First-principles data

[GGA-PBEsol] AsBaGeNi2 (C2/m, No. 12), C2/m-ordered, unlike-pair fraction 56%: DOS within ~0.4 eV of E_F = 0.611 states/eV per atom, total energy minus that of the C2/m configuration in which 44% of pairs are unlike = -7.336 meV atom⁻¹
[GGA-PBE] Pt4Si3V (Pm, No. 6): computed bandgap = 0.00 eV
[HSE06@PBE] BiInSe3, sheet, strained +1.6% along both in-plane axes: computed bandgap = 1.54 eV
[rev-vdW-DF2] Re2S3Te5W2 (Pm, No. 6): atomic volume = 22.6 A^3/atom
[GGA-PBEsol] SeTe11 (C2, No. 5), +2% (001) biaxial strain, out-of-plane dimension fixed: average nearest-neighbour interatomic distance = 2.837 Å, minimum distance from Te to its nearest neighbors = 2.685 Å, first-shell Te bond distance (max.) = 2.934 Å
[HSE] PtSe8Sn2Zr (C2/m, No. 12): computed bandgap = 0.71 eV
[GGA-PBEsol] ordered Ga0.5In1.5O3 (Pm, No. 6), under uniaxial strain of +2% in the [100] direction: strain-induced change in total energy = 2.264 meV atom⁻¹, uniaxial stress (+ tensile, − compressive) = 3.062 GPa
[GGA-PBEsol] SiSn (F-43m): directional harmonic mean hole mass ⟨1/m_h*⟩⁻¹ = 0.085 mₑ, G_H = 38.35 GPa, Hill Young's modulus E_H = 95.31 GPa, second-order elastic constant C11 = 98.37 GPa, second-order elastic constant C12 = 43.38 GPa
[r²SCAN] anduoite (As2Ru), under uniaxial strain of +1.5% in the [010] direction: lowest optical-branch frequency at the BZ center (negative for an imaginary mode) = 134.1 cm-1
[r²SCAN] F5Mo2 (C2/c, No. 15), cell parameters taken from Cr2F5: highest spin magnetic moment among all atomic sites = 2.068 μB
[HSE06@PBE] ferroelectric LiNbO3 (R3c), +2% uniaxial strain along [11-20], other dimensions held: computed minimum direct energy gap = 5.377 eV [measured: unstrained LiNbO3 (R3c): smallest direct gap = 3.9 eV (single crystal, 298 K, direct transition)]
[GGA-PBEsol] GaIn2P3 (P3m1, No. 156): G_H = 36.61 GPa, Hill Young's modulus E_H = 93.65 GPa, second-order elastic constant C11 = 124.0 GPa, second-order elastic constant C12 = 44.86 GPa, second-order elastic constant C13 = 39.32 GPa
[rev-vdW-DF2] COPbZr (P3m1, No. 156): computed bandgap = 0.30 eV
[r²SCAN] AlB2-type VB2 (P6/mmm): atomic volume = 7.8 A^3/atom [measured: volume = 7.93 Å³/atom (295 K, diffraction)]
[PET-OMat-S (machine-learned potential)] fluoroperovskite CaCsF3: lowest optical-branch frequency at the BZ center (negative for an imaginary mode) = 86.18 cm-1
[GGA-PBEsol] InNaTe2 (I4/mcm, No. 140) (remark: doubtful: it includes the strain energy of another functional's geometry): ΔE_f = -0.55 eV/atom